DFT results

Q: What does HSE06@PBE give for rhombohedral LaAlO3 [R3m, No. 160]?
A: The calculated VBM–CBM gap is 5.0 eV.
Experimentally, LaAlO3 (perovskite) has a band gap of 5.6 eV (d-state bandgap).

Task: estimate the r²SCAN result for Y3ScCu4 [Im-3m] (-1% biaxial strain in the (111) plane).
Answer: calculated VBM–CBM gap 0.0 eV

Q: What does r²SCAN give for tetragonal ordered Ba0.5Sr0.5TiO3 [I4mm, No. 107] (biaxial ε_∥ = +2.4%, (001) plane)?
A: The calculated VBM–CBM gap is 2.1 eV.
When Ba0.5Sr0.5TiO3 (alloy, Pm-3m) is measured, the optical gap is 3.05 eV (film, spin-coated at 5500 rpm on Si, annealed at 850 C, Tauc plot from reflectance).

Task: estimate the WC result for wurtzite CuI [P63mc, No. 186] ([0001] axis strained uniaxially by -0.8%).
Answer: calculated VBM–CBM gap 1.2 eV
In experiments on unstrained CuI (F-43m), the band gap is 2.95 eV.

Q: What does GGA-PBE give for Fe3PtB2 [Fmm2]?
A: The calculated VBM–CBM gap is 0.0 eV.

Q: What does HSE03 give for a sheet of Cu2SO4?
A: The calculated VBM–CBM gap is 3.5 eV.

Task: estimate the HSE06@PBE result for cubic ordered NaTa0.5Nb0.5O3 [Fm-3m, No. 225] ([110] axis strained uniaxially by +2%).
Answer: calculated VBM–CBM gap 3.7 eV

Task: estimate the WC result for NbVW2 [Cm].
Answer: calculated VBM–CBM gap 0.0 eV

Task: estimate the PBE0@PBE result for monoclinic NaOH [P21/m, No. 11].
Answer: calculated VBM–CBM gap 5.9 eV

Task: estimate the GGA-PBE result for trigonal CdZn2S3 [P3m1, No. 156] (under biaxial strain of +2.4% in the (0001) plane, other dimensions fixed).
Answer: calculated VBM–CBM gap 1.3 eV

Q: What does GGA-PBE give for hexagonal Na2ZrWS4 [P-6m2, No. 187] (biaxial ε_∥ = +1%, (11-20) plane)?
A: The calculated VBM–CBM gap is 0.0 eV.

Q: What does HSE06@PBE give for Sn4Ge4Se7Te [Pm] (+1% uniaxial strain along [100])?
A: The calculated VBM–CBM gap is 1.1 eV.